Calculations on Ge7Si in P3m1 with HSE06@PBE yield a calculated largest gap near EF of 0.681 eV and a calculated HOMO-LUMO gap of 0.681 eV.

Calculations on a two-dimensional structure of GaInSe2 in P63mc (number of layers: 4) with PBE+D3(BJ) (remark: doubtful) yield an ionization energy of 5.64 eV.

Calculations on a two-dimensional structure of Mo2SSe3 in Pmn21 (number of layers: 2) with PBE+D3(BJ) (remark: doubtful) yield an E_vac − E_CBM of 4.35 eV.

With DFT-r2SCAN, we obtain for a (100)-oriented surface of scandium(III) oxide (Sc2O3) in C2/m (thickness t = 5.6 Å) an E_vac − E_CBM of 2.30 eV.

With DFT-PBE, we obtain for the neutral Al_As defect in Al2AsGa2N3 in P3m1 (32-atom supercell) an avg. 1NN radial relaxation around the defect (+ outward, − inward) of -0.037 Å and a maximum host-atom displacement of 0.203 Å.

With DFT-PBEsol, we obtain for a (010)-oriented surface of Cl5K3Rb2 in C2/m (thickness t = 8.0 Å) an avg. NN distance rNN of 3.216 Å, a vertical distance between the film's topmost and bottommost nuclei of 5.498 Å and a minimum nearest-neighbour distance of 3.127 Å.

With DFT-r2SCAN, we obtain for Ge4Si4TaTi2Zr in C222 a mean separation ⟨d⟩ between zirconium and its 10 closest neighbors of 2.804 Å.

With MS2, we obtain for AlGaN2 in P3m1 a calculated largest gap near EF of 3.085 eV and a calculated HOMO-LUMO gap of 3.085 eV.

With BLYP, we obtain for the (010) surface of Ta2O5 in Cmmm (19.5 Å film) an ionization energy of 5.43 eV.

With DFT-HSE06, we obtain for AlIn3P4 in P-43m a calculated largest gap near EF of 1.851 eV and a calculated HOMO-LUMO gap of 1.851 eV. When AlIn3P4 (alloy, P63mc) is measured, the band gap is 2.05 eV (nanostructure, 300 K, cathodoluminescence).

With DFT (LDA), we obtain for the (10-11) surface of GaAlO3 in R-3 (16.3 Å film) (remark: doubtful: it includes the strain energy of another functional's geometry) a γ_surf of 2.36 J m⁻².

With DFT-PBE, we obtain for NbSe8TaW2 in Pmm2 (remark: doubtful: it includes the strain energy of another functional's geometry) an enthalpy of formation of -0.68 eV/atom.

Calculations on the neutral H_i defect in Ga4InSb5 in Cm (30-atom supercell) with DFT-PBEsol yield a maximum host-atom displacement of 0.556 Å.

Calculations on a film, in (001) orientation, of Au2Ti (ca. 13 Å thick, outermost gold exchanged for mercury) with LDA (VWN) (remark: doubtful) yield a spin polarization near EF of 0.78 %.

Calculations on GeSe2Sn in R3m with DFT-PBE yield a cell volume per atom of 25.6 Å3/atom.

Calculations on the neutral v_Si defect (site 1 of 4) in GeN8Si4Sn in Pm (vs. pure elements, 28 atoms/cell) with DFT-r2SCAN (remark: doubtful: it includes the strain energy of another functional's geometry) yield a defect formation enthalpy ΔHf of 11.39 eV.